Simulation summary

Ge3Se4O2 in P1, +2.4% biaxial strain in the (010) plane, other dimensions held by DFT-HSE06 → computed lowest direct band-gap energy E_dir 2.352 eV
Cd2Sn2AsP3 in C2 by WC → E_f -0.10 eV atom⁻¹
MgTiZn2 in Fm-3m by DFT-HSE06 → E_f -0.05 eV atom⁻¹
Ga2NAs in R3m by rSCAN → N(E) within ~0.2 eV of E_F 0.118 states/eV per atom
TaAgAl in P4/nmm by DFT-r2SCAN → ρ 10.22 g/cm3, mean nearest-neighbor separation 2.759 angstrom, lattice parameter a 3.368 angstrom, unit-cell parameter c 9.042 angstrom, average distance from the Ag site to its 10 nearest neighbors 2.898 angstrom
CuYTe2 in R3m, on the lattice of CuInTe2 by DFT-PBEsol (remark: without LO-TO splitting) → ω_max(Γ) 233 1/cm
CdSnAsSb in R3m by DFT-HSE06 → stiffness matrix element C33 72.84 GPa, stiffness matrix element C44 14.89 GPa, Poisson's ratio (Hill) 0.296, aggregate compressional wave velocity V_P 3.568 km s⁻¹, polycrystalline transverse sound velocity 1.921 km s⁻¹, θ_D^el 201.8 K
KMgBN2 in I-4m2 by HSEsol → computed lowest direct band-gap energy E_dir 2.457 eV
In6N3PAs2 in P31m, at 2 GPa by DFT-HSE06 → N(E) within ~0.4 eV of E_F 0.096 states/eV per atom
La2AgIn3 in P3m1, at 1.5 GPa by HISS → computed E_gap 0.00 eV
Cd7Sn in Fm-3m by HSE12 → computed E_gap 0.00 eV
Sn2SiGe2 in R3m by PET-OMat-S (machine-learned potential) → bulk modulus B 49 GPa
Sc4SbTe4 in C2/m, -3% uniaxial strain along [001] by N12 → N(E) within ~0.2 eV of E_F 0.320 states/eV per atom, ΔE vs. the undeformed cell 4.678 meV per atom, applied uniaxial stress (σ > 0 for tension) -1.867 GPa
RuNi in R-3m by r²SCAN+rVV10 → atomic volume 12.1 Å³ per atom
Na3SbS2Se2 in Fmm2 by DFT-PBEsol → computed E_gap 1.28 eV
ScCdAg2 in P4mm by vdW-DF2 → N(E) within ~0.2 eV of E_F 0.795 states/eV per atom, mean Fermi speed 3.259 10⁵ m/s
LiHg2AlSe4 in I-4, +2% biaxial strain in the (110) plane by LC-ωPBE+SOC → computed E_gap 5.99 eV
Ta3Si in Pm-3m by PET-OMat-S (machine-learned potential) → atomic volume 17.0 Å³ per atom
Ta3In in P4/mmm, -2.4% biaxial strain in the (100) plane by DFT-r2SCAN (remark: without LO-TO splitting) → ω_max(Γ) 189 1/cm
defect chalcopyrite manganese gallium selenide, -2.4% biaxial strain in the (001) plane by v2-sregTM → net magnetization 0.71 μB/atom
In2SeS in P2/m by optB88-vdW → electron effective mass 0.10 m_0
La2CoNiO6 in R-3 by optB88-vdW (remark: doubtful) → atomic volume 11.5 Å³ per atom
CuBS2 in I-42d, +2.25% biaxial strain in the (100) plane by DFT-PBEsol → computed E_gap 1.76 eV; vs measured: unstrained CuBS2 (I-42d): band gap = 3.61 eV (powder, UV-Vis diffuse reflectance)
GeIBr2 in C2/m, at 4 GPa by optB88-vdW → frequency of the lowest Γ-point optical mode (negative values denote imaginary frequencies) 33.87 1/cm
PtAu3 in P-6m2 by DFT-r2SCAN → lattice parameter a 2.847 angstrom, unit-cell parameter c 9.649 angstrom, ρ 19.28 g/cm3, mean nearest-neighbor separation 2.847 angstrom
PtRu3 in Pm-3m by PET-OMAD-S (machine-learned potential) → E_f 0.09 eV atom⁻¹
cubic Laves phase LaIr2 by DFT-PBEsol → atomic volume 18.6 Å³ per atom; vs measured: volume = 18.92 Å³/atom (diffraction)
B11 TiAu, +3.38% shear strain between [110] and [001] by DFT-r2SCAN → N(E) within ~0.2 eV of E_F 0.493 states/eV per atom, mean Fermi speed 4.386 10⁵ m/s, ΔE vs. the undeformed cell 5.408 meV per atom, shear stress 3.115 GPa
Cd5S3Se2 in Immm by DFT-PBEsol → ρ 6.548 g/cm3, mean nearest-neighbor separation 2.708 angstrom, lattice parameter a 3.871 angstrom, cell length b 5.502 angstrom, unit-cell parameter c 19.44 angstrom, average distance from the Cd site to its 6 nearest neighbors 2.746 angstrom
HfAl5 in Cmmm, +1% uniaxial strain along [001] by DFT-HSE06 → frequency of the lowest Γ-point optical mode (negative values denote imaginary frequencies) 151.6 1/cm
MgCd2SeSTe in Cm by DFT (LDA) → electron effective mass 0.11 m_0
indium(III) nitride in R3m by r²SCAN+D3(BJ) → atomic volume 15.5 Å³ per atom; vs measured: InN (P63mc): volume = 15.39 Å³/atom (diffraction)